Crystal & Space group & Case & Method & Result & experiment \\
\hline
FePt (iron platinum) & Imm2, no. 44 & - & PBEsol & mean atomic volume 13 Å³/atom & FePt (P4/mmm): volume 13.80 Å³/atom (diffraction) \\
InGa5Te5Se & - & free-standing 2D crystal, +2.25% biaxial strain in its plane & HSE06@PBE & computed band-gap energy 1.8 eV & - \\
Al2PAs & P-4m2, no. 115 & +2.4% biaxial strain in the (001) plane, other dimensions held & optB86b-vdW & total energy per atom referenced to zero strain 12.85 meV atom⁻¹; average of the two in-plane principal stresses (tension taken as positive) 3.779 GPa & - \\
monoclinic hafnia & P2_1/c, no. 14 & -1% uniaxial strain along [010] & PBE & cell length a 5.184 Å; unit-cell edge length b 5.156 Å; length of lattice vector c 5.370 Å; theoretical density 9.884 g/cm^3; average nearest-neighbor distance ⟨d_NN⟩ 2.083 Å; minimum distance from O to its nearest neighbors 2.048 Å & HfO2 (P21/c): a = 5.116, b = 5.172, c = 5.295 Å (on the paper's own axes); unstrained HfO2 (monoclinic, baddeleyite type, P21/c): density 10.108 g/cm³ (298 K, X-ray density) \\